We ran HSE06 on dolomite-type CaSn(BO3)2 and found that its theoretical bandgap is 5.88 eV.
We ran r2SCAN on hexagonal NbSi2 and found that its modulus of rigidity is 152 GPa and its Young's modulus is 357 GPa. As measured, it has a shear modulus of 153.2 GPa (single crystal, resonant ultrasound spectroscopy) and a Young's modulus of 362.8 GPa.
When Mg in an interstitial position in barium tetragermanate-type BaSi4O9 (space group P321) is calculated with the study of a defect (r2SCAN, against HSE06's band edges), the mid-gap defect formation energy in the most favourable chemical-potential limit is 1.36 eV and the interstitial formation energy at mid-gap (elemental reference) is -0.38 eV.
We ran r2SCAN on the (20-1) face of V3Te4 (space group C2/m) and found that its vacuum work function is 4.91 eV.
When BiSb3Se6 (space group P21/m) is calculated with r2SCAN, the density ρ is 5.87 g/cm^3, the decomposition energy (negative if stable) is 22 meV/atom and the cohesive energy of the solid is 2.81 eV atom⁻¹.
When the (100) surface of MoCoAs (space group Pnma) is calculated with RPBE, the RPBE-calculated hydrogen adsorption energy ΔE_H* is -0.46 eV, the *OH adsorption energy ΔE from RPBE is -0.738 eV and the RPBE-calculated ΔE_ads(H) − ΔE_ads(OH) is 0.28 eV.
When Sc4TiN5 (space group Immm) is calculated with PBEsol, the modulus of rigidity is 179 GPa and the Young's modulus is 426 GPa.
We ran r2SCAN on the (101) face of Sc5Rh2Ga4 (space group Pbam) and found that its vacuum work function is 3.48 eV.